DFT results

| Compound | Symmetry | System | experiment | Theory | Remark | Result |
|---|---|---|---|---|---|---|
| CoRuO3 | Pmn21 | - | - | r2SCAN+U | - | atomic volume 11.0 Å³/atom |
| Mo2Te3 | P2_1/m, No. 11 | - | - | r2SCAN+rVV10 | - | density 8.22 g/cm^3; decomposition energy (negative if stable) 182 meV atom⁻¹; cohesive energy (E_coh) 4.02 eV atom⁻¹; electronic DOS g(EF) 0.30 per eV per atom |
| YFe2SiC | Cmcm, No. 63 | - | - | DFT-PBEsol | - | G 99 GPa; E 253 GPa |
| TiW4Si3 (100) surface | I4/mcm, No. 140 | - | - | DFT-r2SCAN | - | surface energy 2.52 J/m^2 |
| Fe11Mo6O32 | P-42m | - | - | r2SCAN+U | - | heat of formation -1.74 eV atom⁻¹ |
| CsNa7S20 | C2/c, No. 15 | - | - | DFT-HSE06 | - | heat of formation -0.56 eV atom⁻¹ |
| Er4Mn3Ni13B4 | Amm2, No. 38 | - | - | DFT-r2SCAN | 4f moments left out | magnetic moment per atom 0.00 μB per atom |
| Ga2SiS5 | Imm2 | - | - | r2SCAN+rVV10 | - | calculated E_gap 2.00 eV |
| LiMn2Pd3 | Pmma, No. 51 | - | - | DFT-r2SCAN | - | atomic volume 14.3 Å³/atom |
| ScTaMn4 | F-43m, No. 216 | - | - | DFT (LDA) | - | heat of formation -0.16 eV atom⁻¹ |
| Ba2MoN2 | I4/m | - | - | DFT-r2SCAN | the magnetic order is undecided | magnetic moment per atom 0.10 μB per atom |
| NiFeHTeO6 | P2_1, No. 4 | - | - | r2SCAN+U | - | bulk modulus B0 162 GPa |
| W2RhZn | Pmmn, No. 59 | - | - | DFT-r2SCAN | - | heat of formation 0.10 eV atom⁻¹ |
| KAuO2 | Cmcm, No. 63 | - | - | DFT-r2SCAN | - | magnetic moment per atom 0.00 μB per atom |
| MgAl2O4 | I-4, No. 82 | - | MgAl2O4 (Fd-3m): shear modulus = 106 GPa (294 K, impulse excitation of vibration); MgAl2O4 (spinel, Fd-3m): Young's modulus = 238 GPa (ceramic, 298 K) | DFT-r2SCAN | - | G 48 GPa; E 125 GPa |
| LaPtAl | P-6m2 | - | - | DFT-r2SCAN | - | G 14 GPa; E 40 GPa |
| Zn2MoO5 | C2, No. 5 | - | - | DFT-HSE06 | - | calculated smallest direct gap 3.36 eV |
| Zn2CoMnO4 | Pc, No. 7 | - | - | r2SCAN+U | - | stabilisation energy of spiral magnetic order with respect to the lowest-energy collinear order 0.6 meV per magnetic atom |
| V2Cr2GaAl (10-10) surface | P3m1, No. 156 | - | - | DFT-r2SCAN | - | surface energy 2.14 J/m^2 |
| MgBe3O4 | Cmc2_1, No. 36 | - | - | DFT-HSE06 | - | atomic volume 7.6 Å³/atom |
| 2H-BaMnO3 | P63/mmc | (10-10) surface | - | DFT-r2SCAN | - | E_vac − E_VBM 4.23 eV |
| Ag2RhHfO5 | P2_1, No. 4 | - | - | DFT-r2SCAN | - | atomic volume 12.8 Å³/atom |
| NaCuO | I4/mmm | - | - | DFT-r2SCAN | - | heat of formation -1.12 eV atom⁻¹ |
| EuGe2-type SrGe2 | - | - | - | DFT-r2SCAN | - | magnetic moment per atom 0.00 μB per atom |
| TaRu3B | Pm-3m | - | - | DFT-r2SCAN | - | bulk modulus B0 295 GPa |
| ScTiFe3Si (21-30) surface | P6_3mc, No. 186 | - | - | DFT-r2SCAN | - | surface energy 2.35 J/m^2 |
| Co2Be9Ge | P-4m2, No. 115 | - | - | DFT-r2SCAN | - | atomic volume 8.3 Å³/atom |
| MgGaNOF6 | Ima2, No. 46 | - | - | DFT-r2SCAN | - | heat of formation -2.47 eV atom⁻¹ |
| GdIn3O6 | Pca2_1, No. 29 | - | - | DFT-r2SCAN | - | heat of formation -2.28 eV atom⁻¹ |
| BaCr5Fe3 | P-3m1 | - | - | DFT-r2SCAN | - | density 5.98 g/cm^3; cohesive energy (E_coh) 3.54 eV atom⁻¹; electronic DOS g(EF) 0.278 per eV per atom |
| ZnMnO2 | P3m1, No. 156 | - | - | DFT-HSE06 | - | calculated E_gap 1.70 eV |
| Y2MoO5 | P2/m | - | - | DFT-r2SCAN | - | heat of formation -3.23 eV atom⁻¹ |